First-principles data

B3PAsSb (Imm2, no. 44), at 9 GPa; r²SCAN; theoretical E_g (direct): 0.618 eV
InGa5P5As (P3m1, no. 156); GGA-PBEsol; c13: 38.74 GPa; c33: 161.3 GPa; c44: 40.74 GPa; VRH Poisson's ratio: 0.252; empirical-model Hv: 6.990 GPa; polycrystalline P-wave velocity: 5.580 km s⁻¹
TeSe3O8 (C2, no. 5); GGA-PBEsol (remark: doubtful: the cell and its end members may not have kept one structure); formation energy referenced to the P41212 phases of TeO2 and SeO2: -7.4 meV atom⁻¹
TiSnO4 (I41md, no. 109); r²SCAN; lowest ω_opt(Γ) (< 0 if imaginary): 79.15 cm⁻¹; mean clamped-ion dielectric constant: 5.363; direction-averaged n(0): 2.316; optical anisotropy Δn (n_e − n_o): 0.152
Hg3Zn2SeTe4 (R3m); PET-OMAD-S (machine-learned potential); formation energy: -0.2 eV atom⁻¹
Sn3GeO8 (Immm, no. 71); r²SCAN (remark: without LO-TO splitting); highest optical phonon frequency at Γ: 801 cm⁻¹
Nb4CuAl (I422, no. 97); r2SCAN-L; density of states N(E) averaged over approximately E_F ± 0.4 eV: 0.923 states/eV per atom
ZnIn2O2Se2 (C2, no. 5); SevenNet-0 (machine-learned potential); formation energy: -0.9 eV atom⁻¹
Sr3PdAl3Ge2 (P-62m, no. 189); HLE17; theoretical energy gap: 0.0 eV
MoGeSi (F222, no. 22); LAK; theoretical energy gap: 0.0 eV
TaRu3 (P63/mmc); WC; density of states N(E) averaged over approximately E_F ± 0.2 eV: 1.266 states/eV per atom
NiBi2 (C2/m, no. 12), at 1.5 GPa; HSEsol; average volume per atom: 22 Å³/atom
La3YBi4 (Cmmm, no. 65), +6.75% shear strain between [100] and [001]; r²SCAN; mean NN distance: 3.166 angstrom; min. La–1NN distance: 3.180 angstrom; longest La bond length in the first coordination shell: 3.454 angstrom
L12 Ni3Al; WC; net spin moment: 0.1 μ_B/atom [experiment: saturation moment per atom 0.0563 μB (magnetization measurement)]
GaS (R3m, no. 160), +1.5% biaxial strain in the (0001) plane; r2SCAN+D4; average volume per atom: 22 Å³/atom [experiment: unstrained GaS (P63/mmc): volume 21.57 Å³/atom (diffraction)]
K2LiYI6 (Fm-3m, no. 225); N12; lowest ω_opt(Γ) (< 0 if imaginary): -49.32 cm⁻¹
Ti2Co (I4/mcm), on the lattice of Zr2Co; r²SCAN; mean NN distance: 2.687 angstrom; mean Ti-site bond distance (CN = 15): 3.174 angstrom
tetragonal Cu2HgI4, +3% uniaxial strain along [001], other dimensions held; GFN1-xTB (tight binding) (remark: without LO-TO splitting); highest optical phonon frequency at Γ: 178 cm⁻¹
Sc2Pd2AgAu (Amm2, no. 38); r2SCAN+SOC; formation energy: -0.8 eV atom⁻¹
Mg2ZnSi (Amm2); r2SCAN-L; theoretical energy gap: 0.0 eV
MgZnCd5O7 (Cm, no. 8); r²SCAN; theoretical energy gap: 0.4 eV
CaLuSe2 (R-3m, no. 166); r²SCAN; electron-phonon resistivity at 300 K: 25 μΩ cm
CdIn4Bi4S (R3m); PET-OMAD-S (machine-learned potential); formation energy: 0.0 eV atom⁻¹
Cs3Ag2Br (P4/mmm, no. 123); SevenNet-l3i5 (machine-learned potential); bulk modulus B_0: 12 GPa